Compound	Space group	Case	Method	Volume [Å³/atom]	experiment
Ge3Si	P6_3mc	-	DFT (PBEsol)	22.2	-
Pb3ZrNb2O9	P4/mmm	-1% biaxial strain in the (001) plane	PET-OMat-S (machine-learned potential)	14.0	-
Ca3Ga	Fm-3m	at 6 GPa	DFT (PBEsol)	24.6	-
ScInAlN3	P-3m1	P-3m1 order with 17% unlike pairs	DFT (PBEsol)	10.7	-
ZnCdO2	P4/mmm	-	DFT (PBE)	12.1	-
LuYSi2O7	C2	-	MACE-MPA-0+D3(BJ) (machine-learned potential)	12.8	-
ZrSiO4	C2	external pressure of 4 GPa	rigid-ion Morse (force field)	13.6	ZrSiO4 (I41/amd) at ambient pressure: volume 10.90 Å³/atom (diffraction)
InFe2O4	R-3m	(0001) in-plane biaxial strain of -1.5%	DFT (PBEsol)	11.7	-
AlGaP2	P3m1	-	DFT (PBE)	20.9	-
AlB2-type ScB2	P6/mmm	at 12 GPa	DFT-LDA	9.1	ScB2 (P6/mmm) at ambient pressure: volume 10.08 Å³/atom (diffraction)
MnCdSe2	C2/m	(010) in-plane biaxial strain of -1%	PET-OMat-S (machine-learned potential)	21.9	-
Bi2GaTl	P4/mmm	+0.8% [100] uniaxial strain	DFT (PBE)	29.7	-
SnSi3C4	Amm2	+1.5% [001] uniaxial strain	PET-OMat-S (machine-learned potential)	12.0	-
B6O	R-3m	+0.8% uniaxial strain along [1-100]	DFT (PBEsol)	7.3	unstrained B6O (R-3m): volume 7.37 Å³/atom (diffraction)
SnCdCu2O4	P312	-	r2SCAN meta-GGA	13.8	-
Cd2SnGeO6	R3	+2.4% biaxial strain in the (0001) plane	DFT (PBE)	13.1	-